compound & space group & system & experiment & theory & result \\
\hline
TiZr3S4Se4 & P3m1 & +1% uniaxial strain along [1-100], other dimensions held & - & HSEsol & computed smallest valence-to-conduction band gap at the same k-point 0.991 eV \\
Sr$_{5}$PbS$_{6}$ & P$\bar{3}$1m & - & - & r²SCAN & computed smallest valence-to-conduction band gap at the same k-point 3.150 eV \\
CdZn$_{5}$S$_{4}$Te$_{2}$ & R3 & - & - & DD-r²SCANH & computed smallest valence-to-conduction band gap at the same k-point 2.461 eV \\
BN & F-43m & +1.2% shear strain between [110] and [001] & BN (hexagonal (layered), P63/mmc): smallest direct gap 6.42 eV (film, 300 K, photocurrent excitation spectroscopy) & optB88-vdW & computed smallest valence-to-conduction band gap at the same k-point 8.835 eV \\
Li$_{2}$AgAsSeS$_{3}$ & Cm & biaxially strained by +1.2% in the (100) plane & - & GGA-PBEsol & computed smallest valence-to-conduction band gap at the same k-point 1.328 eV \\
MgHg$_{2}$Te$_{3}$ & Imm2 & - & - & GGA-PBEsol & computed smallest valence-to-conduction band gap at the same k-point 0.189 eV \\
C$_{2}$H$_{4}$N$_{2}$Se$_{2}$ & P2$_{1}$/c & - & - & HSE06+D3 & computed smallest valence-to-conduction band gap at the same k-point 2.739 eV; hole conductivity effective mass (directional harmonic mean) 1.273 m_0 \\
Cs2N3I & P4/mbm & on the lattice of Cs2N3Br & - & TASK & computed smallest valence-to-conduction band gap at the same k-point 5.594 eV \\
GaSCl & P2$_{1}$/m & - & - & PBEsol+D3 & computed smallest valence-to-conduction band gap at the same k-point 3.060 eV \\
CH$_{3}$N$_{3}$O$_{2}$S & P$\bar{1}$ & +3% strain along [001], no Poisson relaxation & - & rVV10 & computed smallest valence-to-conduction band gap at the same k-point 3.905 eV \\
MgTiBr6 & R-3 & - & - & HISS & computed smallest valence-to-conduction band gap at the same k-point 2.810 eV; hole conductivity effective mass (directional harmonic mean) 0.634 m_0; Hill-averaged shear modulus G$_{H}$ 18.29 GPa; E$_{VRH}$ 43.81 GPa; elastic stiffness c11 42.06 GPa; elastic stiffness c12 6.79 GPa \\
C2H10N2OSe3W & P21/c & on the lattice of C2H10N2OS3W & - & OFR2 & computed smallest valence-to-conduction band gap at the same k-point 2.072 eV \\
SnZnSeTe & P2$_{1}$/m & - & - & HSE06 & computed smallest valence-to-conduction band gap at the same k-point 1.282 eV \\
Sc$_{3}$BiSeS$_{5}$ & P2$_{1}$/m & - & - & HSE06 & computed smallest valence-to-conduction band gap at the same k-point 2.342 eV \\
Lu$_{2}$Ge$_{2}$O$_{5}$ & P$\bar{3}$m1 & lattice parameters set to Sc$_{2}$Ge$_{2}$O$_{5}$ values & - & SG4 & computed smallest valence-to-conduction band gap at the same k-point 0.803 eV \\
C3H3N3S3 & P-1 & - & - & HSE06+D3(BJ) & computed smallest valence-to-conduction band gap at the same k-point 3.150 eV \\